Calculated properties

DFT-HSE06 run on BaLaCuTe₃ (Pnma) finished: theoretical E_gap = 1.4 eV
DD-r2SCANH with spin-orbit coupling run on Mg₂In₂Se₄S (P-3m1) finished: theoretical E_gap = 2.0 eV
GW (G₀W₀@r2SCAN) run on zinc-blende beryllium telluride, start: r²SCAN finished: theoretical E_gap = 3.3 eV [measured: band gap 2.8 eV (indirect)]
DFT-HSE06 run on BaGa2Se4 (P1) finished: theoretical E_gap = 3.1 eV
HSEsol run on rock-salt yttrium nitride finished: theoretical E_gap = 1.0 eV [measured: band gap 1.5 eV]
r2SCANh run on GaTiTaO₆ (P4₂nm) finished: theoretical E_gap = 3.3 eV
HSE06+D3 run on trigonal GST-147 (remark: without spin-orbit coupling) finished: theoretical E_gap = 0.1 eV [measured: GeSb4Te7 (amorphous): optical gap 0.5 eV (film, optical transmission)]
DFT-r2SCAN run on RbMn₆O₁₂ (P-1) finished: theoretical E_gap = 0.2 eV
G0W0 with spin-orbit coupling run on ScInO₃ (R-3) finished: theoretical E_gap = 5.3 eV
DD-RSH-CAM with spin-orbit coupling run on stannite-type Cu₂CdSiTe₄ finished: theoretical E_gap = 1.3 eV
DFT-r2SCAN run on RbAu4In6 (P-6m2) finished: theoretical E_gap = 0.0 eV
DFT-HSE06 run on MgCd2O3 (Cmc21) finished: theoretical E_gap = 2.3 eV
DFT-HSE06 run on aluminum monotelluride (P6₃/mmc) finished: theoretical E_gap = 1.9 eV
DD-r2SCANH with spin-orbit coupling run on cubic antiperovskite Ca₃BiN finished: theoretical E_gap = 0.8 eV
DFT-HSE06 run on MgZn3Te4 (I-42m) finished: theoretical E_gap = 2.4 eV [measured: MgZn3Te4 (alloy, F-43m): band gap 2.4 eV (UV-vis-NIR transmittance)]
HSE06+D3 run on wurtzite magnesium telluride finished: theoretical E_gap = 3.6 eV [measured: band gap 3.49 eV (β, wurtzite, direct)]